{"compound": "rhombohedral C5 Nb1 Ta2 W2", "space_group": "R-3m", "system": "under biaxial strain of +3% in the (0001) plane", "method": "GGA-PBEsol", "unit-cell parameter a [Å]": 3.207, "lattice constant c [Å]": 37.28, "theoretical density [g/cm^3]": 13.24, "mean NN distance [Å]": 2.217, "d_min(C–first shell) [Å]": 2.190, "maximum distance from C to its first-shell neighbors [Å]": 2.256}
{"compound": "Ta2NbVO10", "space_group": "Pm", "system": "-1% biaxial strain in the (100) plane", "method": "GGA-PBE", "volume [Å³/atom]": 14}
{"compound": "In4Ga4N3As5", "space_group": "P3m1", "method": "MACE-MPA-0 (machine-learned potential)", "remark": "without LO-TO splitting", "ω_max(Γ) [1/cm]": 658}
{"compound": "orthorhombic Bi1 Li1 S6 Zr2", "space_group": "Pmm2", "method": "GGA-PBEsol", "formation energy [eV atom⁻¹]": -1.1}
{"compound": "RuRhCo2", "space_group": "Cmmm", "system": "-0.8% biaxial strain in the (001) plane", "method": "r2SCAN+rVV10", "remark": "doubtful", "strain energy Es [meV per atom]": 1.954, "mean in-plane normal stress in the tension-positive convention [GPa]": -2.933}
{"compound": "monoclinic Bi1 Br8 Nb1", "space_group": "C2/m", "method": "PBE+D3(BJ)", "calculated band gap [eV]": 0.4}
{"compound": "boron arsenide (BAs)", "system": "two-dimensional (2D) nanosheet", "method": "GFN1-xTB (tight binding)", "remark": "without LO-TO splitting", "ω_max(Γ) [1/cm]": 852}
{"compound": "Sr3ZrHfTiO9", "space_group": "Amm2", "method": "r²SCAN", "volume [Å³/atom]": 13}
{"compound": "wurtzite boron nitride", "system": "under biaxial strain of -1.2% in the (0001) plane", "measured": "unstrained BN (F-43m): volume = 5.91 Å³/atom (diffraction)", "method": "PET-OMAD-S (machine-learned potential)", "volume [Å³/atom]": 6}
{"compound": "orthorhombic sodium hydroxide (NaOH)", "space_group": "Pbcm", "system": "+1.5% biaxial strain parallel to (010), zero out-of-plane strain", "method": "mBJ", "remark": "doubtful", "mh* (harmonic average over directions) [m_0]": 2.422}
{"compound": "tetragonal O9 Pb3 Sn1 Ti2", "space_group": "P4/mmm", "method": "PBEsol0", "calculated min. direct gap [eV]": 3.589}
{"compound": "triclinic C8 Si1 Sn1", "space_group": "P1", "system": "ordering with P1 symmetry, 60% of pairs unlike", "method": "GGA-PBEsol", "volume [Å³/atom]": 8}